formula  space group  method  result  measured
Tl4P2O7  P-3m1  HSE  calculated least direct gap 3.91 eV; calculated band gap with spin-orbit coupling 3.49 eV  -
c-Hf3N4  -  HSE  calculated least direct gap 1.95 eV; calculated band gap with spin-orbit coupling 1.83 eV  band gap 2.05 eV (soft X-ray absorption and emission spectroscopy), band gap 1.8 eV (at an unstated temperature, by x-ray absorption and emission)
Zn4PS2Br  #82  HSE  calculated least direct gap 3.03 eV; calculated band gap with spin-orbit coupling 2.99 eV  -
Zr2VW2ReO16  #1  HSE  calculated least direct gap 3.62 eV  -